Calculated properties

With PET-MAD-S 1.6 (machine-learned potential), we obtain for Sn₄Se₅S₃ [Cm, No. 8] ((010) plane strained biaxially by -1%) a volume of 25.3 Å^3/atom.

Calculations on Nb₃Ta₃Al₂ [R32, No. 155] with LDA yield a DOS near EF (about ±0.2 eV) of 1.410 states/eV per atom.

With PBEsol, we obtain for PtPd₃Ni₂Si₃ [Amm2, No. 38] (+3% axial strain along [100] at fixed cross-section) a DOS near EF (about ±0.2 eV) of 0.235 states/eV per atom, a strain energy Es of 8.186 meV/atom and a uniaxial stress σ (positive in tension) of 6.710 GPa.

Calculations on In₃AlO₆ [R3, No. 146] ((112̄0) plane strained biaxially by +1%) with PBEsol yield a strain energy Es of 1.779 meV/atom and an average in-plane stress (σxx + σyy)/2 (tensile > 0) of 2.689 GPa.

With r2SCAN, we obtain for Cs₂CdSeSO₆ [R3m, No. 160] a lattice constant a of 5.760 Å, a c of 21.02 Å, a calculated density of 4.826 g/cm^3, a nearest-neighbor distance averaged over all atoms of 1.968 Å, a d_min(S–first shell) of 1.542 Å and a longest S bond length in the first coordination shell of 1.542 Å.

Calculations on LiCo₃C [Pm3̄m, No. 221] with PBE yield a lowest zone-centre optic mode frequency (negative when imaginary) of 129.5 cm-1.

With SevenNet-0 (machine-learned potential), we obtain for Ba₂ZrPbO₆ [P4/mmm, No. 123] a volume of 15.9 Å^3/atom.

Calculations on CuIn₂ [R3m, No. 160] with PBEsol yield a DOS near EF (about ±0.2 eV) of 0.404 states/eV per atom and an average electron speed at the Fermi level of 10.49 10⁵ m/s.

Calculations on PbZnTe₂ [P4̄m2, No. 115] with PET-OMat-S (machine-learned potential) (remark: without LO-TO splitting) yield a highest-frequency Γ mode without LO–TO splitting of 147 cm-1.

Calculations on a sheet of TiBr2 with PBEsol+SOC yield an ionization potential (IP) of 4.41 eV.

Calculations on Cu₂GaAlSe₄ [I4̄, No. 82] (uniaxial [100] strain of +3%) with LDA yield a calculated band-gap energy of 0.36 eV. Experiment gives unstrained CuAl0.5Ga0.5Se2 (alloy) a band gap of 2.21 eV (single crystal, 10 K, from A exciton series, wavelength-modulated reflectivity).

With GW (G0W0 from PBE), we obtain for CdHgZn₂S₄ [P3m1, No. 156] a calculated band-gap energy of 1.23 eV.

Calculations on a 2D sheet of PtZrTiS₆ (biaxially strained in plane by +1.5%) with r2SCAN yield an EA of 5.32 eV.

Calculations on TlInS2-III [P63/mmc] (+2% biaxial strain in the (11-20) plane) with PBEsol yield an ε⊥ (normal to the (112̄0) plane) of -1.525 %.

Calculations on Sc₂InGaY₂N₆ [C2, No. 5] with LDA yield a conduction-band effective mass of 0.41 m0.

Calculations on NbWSn2Se8 [P3m1] (at 6 GPa) with rev-vdW-DF2 yield a lattice constant a of 3.492 Å, a c of 23.75 Å, a calculated density of 7.587 g/cm^3 and a nearest-neighbor distance averaged over all atoms of 2.641 Å.

Calculations on MoWS₄ [P3̄m1, No. 164] with PBE+D3(BJ) yield a calculated density of 6.513 g/cm^3, a nearest-neighbor distance averaged over all atoms of 2.404 Å, a lattice constant a of 3.151 Å, a c of 24.20 Å and an average of the 6 shortest interatomic distances from the W site of 2.407 Å.

With PBE, we obtain for TaZr₂P₃ [I4/mmm, No. 139] a DOS near EF (about ±0.2 eV) of 0.521 states/eV per atom.

With PET-MAD-S 1.6 (machine-learned potential), we obtain for AgCuSn [I4/mmm, No. 139] (uniaxial [110] strain of +2%) a volume of 18.5 Å^3/atom.

Calculations on Zr6BSnSi [P-62c] with WC (remark: doubtful: it includes the strain energy of another functional's geometry) yield a total-energy difference E − E(ordered P6̄) of 20.68 meV/atom.

Calculations on LaSb₂As₃ [P6̄m2, No. 187] ((101̄0) plane strained biaxially by +1.5%) with PBE yield a calculated band-gap energy of 0.00 eV.

With PBE, we obtain for HfTi₂MoO₈ [Cmmm, No. 65] (remark: doubtful: it includes the strain energy of another functional's geometry) a formation energy from the elements of -2.87 eV/atom.

Calculations on SnSi₅Ge₆ [Pmm2, No. 25] (uniaxial [010] strain of -0.75%) with PBEsol yield a lattice constant a of 3.990 Å, a b-axis length of 11.91 Å, a c of 5.648 Å, a calculated density of 4.300 g/cm^3, a nearest-neighbor distance averaged over all atoms of 2.415 Å and a d_min(Ge–first shell) of 2.387 Å.

With LDA, we obtain for rock-salt zinc(II) sulfide [Fm3̄m, No. 225] (remark: doubtful: it includes the strain energy of another functional's geometry) a formation energy from the elements of -0.62 eV/atom. Measurements on ZnS (zinc blende, F-43m) find a formation enthalpy of -203 kJ/mol (298 K).

With PBE, we obtain for CdZnSSe [P3m1, No. 156] ((0001) plane strained biaxially by +1.2%) a volume of 25.2 Å^3/atom.

Calculations on Li₂CoCl₄ [Cmmm, No. 65] (uniaxial [010] strain of +1.5%) with PBEsol yield a lattice constant a of 7.179 Å, a b-axis length of 10.20 Å, a c of 3.449 Å, a calculated density of 2.823 g/cm^3, a nearest-neighbor distance averaged over all atoms of 2.430 Å and a d_min(Co–first shell) of 2.393 Å. When Li2CoCl4 (low temperature orthorhombic, Cmmm) is measured, a = 7.139, b = 10.19, c = 3.594 Å (3.5 K, neutron powder diffraction, on the paper's own axes).

With PBE, we obtain for Mn₂PI [Cm, No. 8] a volume of 20.4 Å^3/atom.

With PBE, we obtain for Ba₂Hf₂O₅S [Pmmm, No. 47] a longest O bond length in the first coordination shell of 2.389 Å.

With r2SCAN, we obtain for LiCu₂ [P3̄m1, No. 164] (constrained to the LiAg₂ lattice) a lowest zone-centre optic mode frequency (negative when imaginary) of 88.88 cm-1.

With PBEsol+D3(BJ), we obtain for dhcp aluminium a Debye temperature (elastic) of 475.2 K. Experiment gives Al (3-layer polytype, Fm-3m) a Debye temperature of 394 K (calorimetric, Debye curve fitted where Cm = half of 3R).

Calculations on KMgScN₂ [P4̄m2, No. 115] (uniaxial [001] strain of +0.8%) with GW (G0W0 from PBE) yield a calculated direct gap Eg,dir of 3.386 eV.

Calculations on SnGeSi2O8 [Pmmm] (+1.5% uniaxial strain along [010], other dimensions held) with PBEsol yield a directionally averaged hole effective mass (harmonic mean) of 1.354 m0, a strain energy Es of 3.118 meV/atom and a uniaxial stress σ (positive in tension) of 7.488 GPa.